DFT results

Crystal & Space group & Case & Functional & Result \\
\hline
Cs16W7O29 & P1 & - & r2SCAN meta-GGA & atomic volume 25.2 Å^3/atom \\
In2SnBi & P4mm & (102) surface & r²SCAN+rVV10 & γ_surf 0.44 J/m^2 \\
ZrPtGa2 & Cmcm & (010) surface & r2SCAN meta-GGA & work function 4.60 eV \\
SnSi23O48 & Cmmm & - & r2SCAN meta-GGA & atomic volume 8.0 Å^3/atom \\
Tm6Ni3Zn2 & Imm2 & - & r2SCAN meta-GGA & density ρ 9.49 g cm⁻³; energy above the convex hull of competing phases 61 meV per atom; electronic density of states at the Fermi level N(EF) 0.69 per eV per atom \\
Cu2W4O13 & Cc & - & r2SCAN meta-GGA & shear modulus G 33 GPa; elastic modulus 83 GPa \\
CsKNa2Li12Si4O16 & I4/m & - & HSE06 hybrid DFT & calculated lowest direct bandgap 6.79 eV \\
Sr3SiO5 & P4/ncc & - & an estimate of Ce³⁺'s light (r²SCAN+U ΔSCF and a learned potential's force constants, scaled to measurement) & estimated Ce³⁺ 5d–4f photoluminescence (PL) energy 2.58 eV \\
Li4MgO3 & P2/c & - & HSE06 hybrid DFT & calculated lowest direct bandgap 6.06 eV; density ρ 2.25 g cm⁻³; energy above the convex hull of competing phases 43 meV per atom \\
NiPt2AgAu & Cmmm & - & r²SCAN+rVV10 & heat of formation -0.08 eV/atom \\
Mn2AlSi & I4/mmm & - & r2SCAN meta-GGA & largest atom-resolved magnetic moment 2.99 μB; magnetic polarization J 0.00 T; abs(P(EF)) 0.00 %; FM stabilisation energy against the most favourable competing order -52 meV per magnetic atom \\
AsS3 & I2_13 & (211) surface & r²SCAN+rVV10 & γ_surf 0.35 J/m^2 \\
Te3SO12 & P-1 & scheme: MBD, parts: layers & HSE06 without dispersion (on r²SCAN+D4's structures) & exfoliation energy (HSE06, no vdW correction) -3.5 meV Å⁻² \\
Y4Sb3O & P4/nmm & (001) surface & DFT (PBEsol) & γ_surf 0.66 J/m^2 \\
MgZn3O4 & P-43m & - & r2SCAN meta-GGA & shear modulus G 43 GPa; elastic modulus 118 GPa \\
Mg2TeS & Pnma & - & HSE06 hybrid DFT & calculated band gap 2.61 eV \\
LuBi3O6 & R-3 & - & DD-r²SCANH with spin-orbit coupling & difference between the lowest direct and fundamental band gaps (E_dir − Eg) in DD-r2SCANH 0.11 eV \\
BaV(PO4)2 & C2/m & - & r²SCAN+U, with HSE06's ε∞ & static dielectric constant 11.9 \\
KSr4GaAs2Te3 & P4_2/m & - & r²SCAN+rVV10 & atomic volume 34.0 Å^3/atom \\
UPt2Si2 & P4/nmm & - & r2SCAN meta-GGA & bulk modulus B0 168 GPa \\
(As4S5)(S8)3 & P1 & - & r²SCAN+rVV10 & density ρ 2.29 g cm⁻³; energy above the convex hull of competing phases 29 meV per atom; cohesion energy 3.10 eV/atom \\
Ni12Cu2Al13Ge2 & P-3m1 & (0001) surface & r2SCAN meta-GGA & ΔE_Cl* (r2SCAN) -0.31 eV \\
TiTaVO6 & P4_2nm & - & r²SCAN+U & heat of formation -3.07 eV/atom \\
InGaN2 & Pmc2_1 & - & r²SCAN+rVV10 & shear modulus G 77 GPa; elastic modulus 201 GPa \\
Ca4As2O & I-42d & - & r²SCAN+rVV10 & density ρ 2.73 g cm⁻³; energy above the convex hull of competing phases 209 meV per atom; cohesion energy 4.32 eV/atom \\
Cs4CuInGe2S8 & C2 & - & HSEsol & total magnetic moment per atom 0.00 μB per atom \\
L10 MnIr & P4/mmm & - & r2SCAN meta-GGA & average energy of a set of vacancies 2.50 eV \\
ZrIn & Cmcm & (112) surface & DFT (PBEsol) & work function 4.04 eV \\
CuVF6 & P-1 & - & r2SCAN meta-GGA & largest atom-resolved magnetic moment 0.75 μB; magnetic polarization J 0.00 T \\
Zn15SnGe8Si8As32 & P-4 & - & r²SCANh & calculated band gap 0.00 eV \\
TaNbO2I4 & Pmn2_1 & - & HSE06 hybrid DFT & atomic volume 30.0 Å^3/atom \\
Sc3RuC4 & Immm & - & DFT (PBEsol) & bulk modulus B0 197 GPa \\